Calculated properties

Cu$_{6}$AgRh in Pmm2; r²SCAN; density of states within about 0.4 eV of the Fermi level 0.475 states/eV per atom
HfAlScMgO$_{6}$ in R3; r2SCAN+rVV10; energy of formation -3.58 eV per atom
Sn$_{2}$C$_{3}$Si$_{3}$ in Amm2; revTPSS; volume 15.0 Å³ per atom
delafossite InAgO$_{2}$ in R-3m, [11-20]–[0001] shear strain: +1.2%; r²SCAN; calculated smallest direct gap 1.487 eV [experimental value: unstrained InAgO2 (3-layer polytype, R-3m): smallest direct gap = 3.0 eV (powder, diffuse reflectance)]
HgZn$_{2}$MgSe$_{4}$ in Fmm2; PET-OMAD-S (machine-learned potential); energy relative to the I-4 order 6.247 meV/atom
LiO$_{2}$Br in Cmcm; DD-RSH-CAM; calculated smallest direct gap 5.561 eV
Au$_{2}$Cr in Pnma, pressure: 6 GPa; PET-OMat-S (machine-learned potential); volume 16.4 Å³ per atom
Pb$_{2}$MgCaP$_{4}$ in I-4; HSE; volume 28.4 Å³ per atom
Pb$_{4}$CdS$_{3}$Se$_{2}$ in I4/mmm; PET-OMAD-S (machine-learned potential) (remark: without LO-TO splitting); top optical phonon 273 cm⁻¹
Yb4SiSe3 in I4/mmm; GGA-PBEsol (remark: doubtful); density of states within about 0.2 eV of the Fermi level 3.685 states/eV per atom
Ni$_{2}$PdCo$_{3}$Fe$_{6}$ in P4/mmm; GGA-PBEsol; transverse speed of sound in a polycrystal 2.776 km/s; elastic Debye temperature 413.5 K
WMo3Se8 in P-6m2; rev-vdW-DF2; calculated band gap 0.81 eV
Ag$_{2}$Sr$_{2}$PSb in P-6m2, (10-10) biaxial strain, ε = +1.5%; GGA-PBEsol; energy relative to the unstrained cell 3.169 meV/atom; mean in-plane stress, positive in tension 1.328 GPa
Ni2CuIn2 in P-3m1, +3% biaxial strain in the (0001) plane, other dimensions held; GGA-PBEsol; density of states within about 0.2 eV of the Fermi level 0.601 states/eV per atom; energy relative to the unstrained cell 21.44 meV/atom; mean in-plane stress, positive in tension 7.090 GPa
ZnCdMg$_{2}$Te$_{4}$ in Cm, uniaxial [001] strain of -1.5%; HSE; longest distance from Te to its first shell of neighbours 2.838 Å
InZn$_{4}$Y in Cmmm; PET-OMat-S (machine-learned potential); bulk modulus 70 GPa
CaZrTeO6 in P312; BEEF-vdW; elastic constant C33 96.25 GPa; elastic constant C44 34.44 GPa; Poisson's ratio (Hill average) 0.289; longitudinal speed of sound in a polycrystal 5.695 km/s; transverse speed of sound in a polycrystal 3.102 km/s; elastic Debye temperature 424.3 K
Bi$_{2}$GaIn in Pmm2; MACE-MPA-0 (machine-learned potential); volume 35.7 Å³ per atom
Ta2Ni3 in P4/nmm; r²SCAN; lattice constant a 3.145 Å; lattice constant c 13.62 Å; density 13.26 g/cm³; mean distance to the nearest neighbour 2.578 Å; shortest distance from Ni to its first shell of neighbours 2.575 Å; longest distance from Ni to its first shell of neighbours 2.628 Å
HfIn$_{2}$SiO$_{7}$ in Cm, uniaxial [001] strain of -0.8%; GGA-PBEsol; energy relative to the unstrained cell 0.336 meV/atom; uniaxial stress, positive in tension -0.824 GPa
CoRuSi$_{4}$ in R-3m, pressure: 10 GPa; GGA-PBEsol; density of states within about 0.4 eV of the Fermi level 0.373 states/eV per atom
Cs4CdZnGe2 in C2/m, on the lattice of Cs4CdZnPb2; r²SCAN; calculated smallest direct gap 0.359 eV
Ta2MoCo9 in R3m; MACE-MPA-0 (machine-learned potential) (remark: without LO-TO splitting); top optical phonon 271 cm⁻¹
Co$_{4}$La$_{2}$SiGeN$_{2}$ in Amm2, spin polarization neglected; GGA-PBEsol; density of states within about 0.4 eV of the Fermi level 0.847 states/eV per atom; energy relative to the ferromagnetic start 5.03 meV per Co atom
Au$_{3}$NiTi$_{4}$ in P4/mmm; MACE-MPA-0 (machine-learned potential); shear modulus (Hill average) 32.54 GPa; Young's modulus (Hill average) 90.16 GPa; elastic constant C11 147.0 GPa; elastic constant C12 109.3 GPa; elastic constant C13 130.9 GPa; elastic constant C33 173.3 GPa
Ga$_{12}$Hf in Fm-3m; SCAN+rVV10; energy of formation 0.36 eV per atom
KSbI$_{4}$ in C2/m; rev-vdW-DF2; volume 42.6 Å³ per atom
CuAlCo$_{2}$ in P4mm; GGA-PBEsol (remark: without LO-TO splitting); top optical phonon 330 cm⁻¹
Sc$_{3}$Ca$_{2}$Se$_{6}$ in C2/m; HISS; volume 24.3 Å³ per atom
WHf$_{4}$CN$_{4}$ in I4mm; MACE-MPA-0 (machine-learned potential); bulk modulus 303 GPa
CuSc$_{5}$Se$_{6}$S$_{2}$ in R3m, +1% (0001) biaxial strain, out-of-plane dimension fixed; r²SCAN; energy relative to the unstrained cell 2.067 meV/atom; mean in-plane stress, positive in tension 1.472 GPa
GeS2 in P41212; r²SCAN; mean electron mass 0.66 electron masses